First-principles data

Sn$_6$As$_3$I$_2$Cl [C2/m], neutral iodine vacancy, 36-atom cell
functional: PBE
DOS near E$_F$ (about ±0.4 eV): 0.186 states/eV per atom

CaHf2O5 [Cmcm], N substituting for O (next to 2 Ca and 2 Hf), 1 in 20
functional: LDA
unit-cell parameter a: 3.897 Å
unit-cell parameter b: 10.61 Å
lattice parameter c: 10.84 Å
mean dopant–neighbour distance over the 4 closest atoms: 2.241 Å
per-atom volume change ΔV/V$_0$: 0.630 %

CuRh$_2$S$_4$ [I4$_1$/amd]
functional: PW91
remark: doubtful
DOS near E$_F$ (about ±0.4 eV): 0.498 states/eV per atom

rock-salt zirconium nitride, (110) slab, 9.7 Å film
functional: PW91
calculated energy band gap: 0.00 eV
expt.: bulk ZrN (Fm-3m): band gap = 0 eV (a metal, no gap)